Computed values

* CsLi3S2 [P-3m1], -2% biaxial strain in the (0001) plane: PW91 harmonic average of the effective mass of holes over crystal directions 2.490 m₀
* AlBN2 [P-6m2]: MACE-MPA-0 (machine-learned potential) (remark: doubtful: it includes the strain energy of another functional's geometry) E_form -0.4 eV/atom
* palladium nickel silicide Pd₃NiSi₄ [R3]: MACE-MPA-0 (machine-learned potential) wavenumber of the lowest-lying optical phonon at the Brillouin zone centre (negative if imaginary) 82.37 1/cm
* copper gallium silicide CuGaSi [P4/nmm]: LDA wavenumber of the lowest-lying optical phonon at the Brillouin zone centre (negative if imaginary) -35.88 1/cm
* columbite TiO₂: PBE+U calculated electronic band gap 3.0 eV [lab value: TiO2 (Pbcn): band gap 3.18 eV (powder, nanostructure, valence-loss EELS and UV-VIS diffuse reflectance)]
* ZrGeSi₂O₈ [R3m]: HSE06@PBE calculated electronic band gap 5.7 eV
* Y2TaNbO8 [C222], at 6 GPa: GGA-PBE volume 14 Å³ per atom
* TlGaCl₂Br₂ [C2/m]: rev-vdW-DF2 cell parameter a 11.53 Å, lattice parameter b 3.717 Å, lattice constant c 8.201 Å, theoretical density 5.158 g/cm^3, average distance from each atom to its closest neighbor 2.598 Å, ∠(a, c) of the conventional cell 112.3 deg
* InBi [P4/nmm], +1.5% biaxial strain in the (001) plane, other dimensions held: GGA-PBE average DOS within approximately ±0.2 eV of the Fermi level 0.309 states/eV per atom
* wurtzite ZnSe: PET-OMat-S+D3(BJ) (machine-learned potential) wavenumber of the lowest-lying optical phonon at the Brillouin zone centre (negative if imaginary) 50.49 1/cm
* Ti₅NiGe₃Si₃ [Imm2]: GGA-PBEsol theoretical density 5.634 g/cm^3, average distance from each atom to its closest neighbor 2.431 Å, cell parameter a 4.773 Å, lattice parameter b 12.10 Å, lattice constant c 6.125 Å, average distance from the Ti site to its first coordination shell 2.841 Å
* AuAg₉In₂ intermetallic [Cmmm], +2.4% biaxial strain in the (001) plane, other dimensions held: GGA-PBE calculated electronic band gap 0.0 eV
* NaLaHfTiO₆ [F-43m]: HSE calculated min. direct gap 3.946 eV
* La₂MoN₂O₂ [P-6m2]: revPBE net magnetization 0.2 μ_B/atom
* 2H-CuScO2 [P63/mmc]: GGA-PBEsol wavenumber of the lowest-lying optical phonon at the Brillouin zone centre (negative if imaginary) 51.80 1/cm, average high-frequency dielectric constant 6.048, directionally averaged long-wavelength refractive index 2.459, refractive index difference ne − no -0.163
* Sn2CSi5 [Pm]: r²SCAN (remark: doubtful: it includes the strain energy of another functional's geometry) E_form 0.3 eV/atom
* vanadium tin sulfide VSnS₄ [P-3m1], -1% uniaxial strain along [1-100]: PBE+D3(BJ) cell parameter a 3.450 Å, lattice constant c 11.30 Å, theoretical density 4.222 g/cm^3, average distance from each atom to its closest neighbor 2.460 Å, shortest S–X distance (X in the first shell) 2.397 Å, longest S–neighbour distance in the first coordination sphere 2.531 Å
* NbMnCoAl intermetallic [F-43m], -1% biaxial strain in the (001) plane: PW91 wavenumber of the lowest-lying optical phonon at the Brillouin zone centre (negative if imaginary) 214.2 1/cm
* TiTa₂CN₂ [P-3m1]: vdW-DF-cx (remark: doubtful: it includes the strain energy of another functional's geometry) E_form -1.4 eV/atom
* Pt₂BeGa intermetallic [Fm-3m]: SevenNet-0 (machine-learned potential) wavenumber of the lowest-lying optical phonon at the Brillouin zone centre (negative if imaginary) -155.9 1/cm
* C16 Zr₂Fe, +1.5% uniaxial strain along [100]: LDA average DOS within approximately ±0.2 eV of the Fermi level 1.021 states/eV per atom, total energy per atom referenced to zero strain 0.848 meV atom⁻¹, uniaxial stress (+ tensile, − compressive) 0.939 GPa
* IrRhCo₂ intermetallic [Cm], -2% uniaxial strain along [010]: TPSS average DOS within approximately ±0.2 eV of the Fermi level 1.417 states/eV per atom, mean Fermi velocity ⟨vF⟩ 3.015 10⁵ m/s, electron spin polarization in an energy window around EF -0.56 %, maximum atom-resolved spin moment 1.310 μB
* PdAg2ZnAl4 [Amm2], -0.8% biaxial strain in the (010) plane: WC (remark: doubtful) average DOS within approximately ±0.2 eV of the Fermi level 0.234 states/eV per atom, total energy per atom referenced to zero strain 0.917 meV atom⁻¹
* W₃MoSSe₇ [P3m1], +1% biaxial strain in the (0001) plane: r²SCAN+rVV10 harmonic average of the effective mass of holes over crystal directions 0.885 m₀
* Co₂CuNi intermetallic [Cmmm]: MACE-MPA-0 (machine-learned potential) wavenumber of the lowest-lying optical phonon at the Brillouin zone centre (negative if imaginary) 92.63 1/cm
* LuFeCrO4 [R3m], +3.6% uniaxial strain along [0001], other dimensions held: GGA-PBE net magnetization 1.1 μ_B/atom
* Nb₄CN₃ [P-3m1]: GGA-PBEsol average DOS within approximately ±0.2 eV of the Fermi level 0.361 states/eV per atom
* tin antimonide Sn₃Sb₂ [Pn-3m]: GGA-PBEsol theoretical density 5.665 g/cm^3, average distance from each atom to its closest neighbor 3.056 Å, cell parameter a 7.057 Å, mean Sb-site bond distance (CN = 6) 3.056 Å
* Mg₆STe₅ [Cm]: GGA-PBE E_form -0.9 eV/atom
* YBCO (YBa2Cu3O7): GGA-PBEsol longest Y–neighbour distance in the first coordination sphere 2.387 Å
* KScSiO₄ [P6₃]: SevenNet-l3i5 (machine-learned potential) wavenumber of the lowest-lying optical phonon at the Brillouin zone centre (negative if imaginary) 25.67 1/cm
* MnFeCoNi₅ intermetallic [Pmm2], +3.6% biaxial strain in the (001) plane: GGA-PBEsol calculated electronic band gap 0.0 eV